{"formula": "CsCl-type TiRu", "xc": "revTPSS", "length of lattice vector a [Å]": 3.054, "experimental value": "a = 3.06 Å (CsCl type)"}
{"formula": "trirutile nickel tantalate", "xc": "r2SCAN", "length of lattice vector a [Å]": 4.728, "c-axis length [Å]": 9.085, "experimental value": "a = 4.722, c = 9.15 Å (trirutile)"}
{"formula": "cubic UAl3 (uranium trialuminide)", "sg": "Pm-3m, #221", "xc": "vdW-DF-cx", "length of lattice vector a [Å]": 4.246, "experimental value": "a = 4.287 Å (cubic)"}
{"formula": "monoclinic TaCl4 (tantalum(IV) chloride)", "sg": "C2/m, #12", "xc": "r2SCAN", "length of lattice vector a [Å]": 12.232, "unit-cell edge length b [Å]": 6.786, "c-axis length [Å]": 8.412, "β angle [deg]": 131.38, "experimental value": "a = 11.898, b = 6.775, c = 8.145 Å (diffraction cell quoted from ICSD 402406, on the paper's own axes)"}
{"formula": "hexagonal Ge3 La5", "sg": "P6_3/mcm, #193", "xc": "r2SCAN", "length of lattice vector a [Å]": 9.019, "c-axis length [Å]": 6.975, "experimental value": "a = 8.946, c = 6.893 Å (polycrystal, powder X-ray diffraction)"}
{"formula": "orthorhombic Li2 Mo2 O11 Se2", "sg": "Pmn2_1, #31", "xc": "r2SCAN+D3", "length of lattice vector a [Å]": 8.246, "unit-cell edge length b [Å]": 16.559, "c-axis length [Å]": 19.109}
{"formula": "hexagonal lanthanum tribromide", "xc": "optB88-vdW", "length of lattice vector a [Å]": 7.968, "c-axis length [Å]": 4.532, "experimental value": "a = 7.97, c = 4.51 Å (Y(OH)3 type)"}
{"formula": "orthorhombic Ni4B3", "xc": "rVV10", "length of lattice vector a [Å]": 12.025, "unit-cell edge length b [Å]": 3.005, "c-axis length [Å]": 6.616, "experimental value": "a = 11.954, b = 2.982, c = 6.568 Å (diffraction, on the paper's own axes)"}